Simulation summary

Within anisotropic Eliashberg theory in PBEsol, intermetallic Ti₂Zn₃Al₃ (Pmmm) is found to have a superconducting temperature by anisotropic Eliashberg theory of 0.0 K.
Within anisotropic Eliashberg theory in PBEsol, MnP-type PtGe (Pnma) is found to have a superconducting temperature by anisotropic Eliashberg theory of 0.0 K. When it is measured, the superconducting temperature is 0.4 K (B31).
Y₅AsS₄ (I4/m) was studied in anisotropic Eliashberg theory in PBEsol, where its superconducting temperature by anisotropic Eliashberg theory equals 1.0 K.
anti-CdI2-type Ti₂O was studied in anisotropic Eliashberg theory in PBEsol, where its superconducting temperature by anisotropic Eliashberg theory equals 0.0 K.
Within anisotropic Eliashberg theory in PBEsol, the praseodymium iridium boride PrIr₃B₂ (P6/mmm) is found to have a superconducting temperature by anisotropic Eliashberg theory of 5.0 K.
intermetallic Li₅Ag (C2/m) was studied in anisotropic Eliashberg theory in PBEsol, where its superconducting temperature by anisotropic Eliashberg theory equals 0.2 K.
Within anisotropic Eliashberg theory in PBEsol, In₄SbS₃ (I4/mmm) is found to have a superconducting temperature by anisotropic Eliashberg theory of 7.8 K.
Within anisotropic Eliashberg theory in PBEsol, cherepanovite (RhAs) is found to have a superconducting temperature by anisotropic Eliashberg theory of 0.4 K. Experiment gives it a superconducting temperature of 0.58 K (B31).
rock-salt VC (Fm3̄m) was studied in anisotropic Eliashberg theory in PBEsol, where its superconducting temperature by anisotropic Eliashberg theory equals 16.0 K. In experiments on it, the superconducting temperature is 3.2 K (NaCl type, after C+ ion implantation).
Within anisotropic Eliashberg theory in PBEsol, ZnAl (R-3m) is found to have a superconducting temperature by anisotropic Eliashberg theory of 0.6 K.
Within anisotropic Eliashberg theory in PBEsol, ordered Zr₀.₇₅Ti₀.₂₅N (R3̄m) is found to have a superconducting temperature by anisotropic Eliashberg theory of 8.9 K.
Within anisotropic Eliashberg theory in PBEsol, PdAs2 (Pa-3) is found to have a superconducting temperature by anisotropic Eliashberg theory of 0.0 K.
LaRhPdGe2 (P4/nmm) was studied in anisotropic Eliashberg theory in PBEsol, where its superconducting temperature by anisotropic Eliashberg theory equals 3.3 K.
Within anisotropic Eliashberg theory in PBEsol, the lanthanum rhodium boride LaRh₃B₂ (P6/mmm) is found to have a superconducting temperature by anisotropic Eliashberg theory of 5.9 K. Experiment gives it a superconducting temperature of 2.82 K (CaCu5 type).
the platinum germanide Pt₅Ge (C2/m) was studied in anisotropic Eliashberg theory in PBEsol, where its superconducting temperature by anisotropic Eliashberg theory equals 0.0 K.
Within anisotropic Eliashberg theory in PBEsol, rock-salt YS is found to have a superconducting temperature by anisotropic Eliashberg theory of 2.8 K. In the lab, YS (Fm-3m) shows a superconducting temperature of 2.8 K (single crystal, specific heat jump).
C40 NbGe₂ was studied in anisotropic Eliashberg theory in PBEsol, where its superconducting temperature by anisotropic Eliashberg theory equals 3.6 K. Experimentally, NbGe2 (P6222) has a superconducting temperature of 2 K (roughly, by heat capacity, on a single crystal).
Within anisotropic Eliashberg theory in PBEsol, NaCl-type DySe is found to have a superconducting temperature by anisotropic Eliashberg theory of 3.5 K.
intermetallic Zr₃Ru (P4/mmm) was studied in anisotropic Eliashberg theory in PBEsol, where its superconducting temperature by anisotropic Eliashberg theory equals 1.9 K.
the indium sulfide In₂S (P3̄m1) was studied in anisotropic Eliashberg theory in PBEsol, where its superconducting temperature by anisotropic Eliashberg theory equals 5.3 K.
Within anisotropic Eliashberg theory in PBEsol, Mg2TiIn4 (I4/mmm) is found to have a superconducting temperature by anisotropic Eliashberg theory of 0.0 K.
Within anisotropic Eliashberg theory in PBEsol, intermetallic CaIn₇ (Fm3̄m) is found to have a superconducting temperature by anisotropic Eliashberg theory of 3.3 K.
Within anisotropic Eliashberg theory in PBEsol, the actinium palladium silicide AcPd₂Si₂ (C2/c) is found to have a superconducting temperature by anisotropic Eliashberg theory of 0.9 K.
Within anisotropic Eliashberg theory in PBEsol, NdCu4Be (P-6m2) is found to have a superconducting temperature by anisotropic Eliashberg theory of 1.8 K.